According to DFT-r2SCAN, YCu2Ga5 in Immm has a bulk modulus of 94 GPa.

At the DFT-r2SCAN level, ZnAgPdZr in F$\bar{4}$3m shows a bulk modulus of 136 GPa.

At the DFT-r2SCAN level, Co$_4$NiCuSe$_8$ in F$\bar{4}$3m shows a bulk modulus of 105 GPa.

According to r²SCAN+rVV10, AgCsBr$_2$ in Cmcm has a bulk modulus of 22 GPa.

At the DFT-r2SCAN level, beryllium sulfide in R3m shows a bulk modulus of 98 GPa. In the lab, BeS (F-43m) shows a bulk modulus of 105 GPa.

According to DFT-r2SCAN, rhombohedral Pb2TmSbO6 in R-3 has a bulk modulus of 135 GPa.

At the DFT-r2SCAN level, La2NiRh in Amm2 shows a bulk modulus of 69 GPa.

According to DFT-r2SCAN, Rh$_6$VTi in P4/mmm has a bulk modulus of 266 GPa.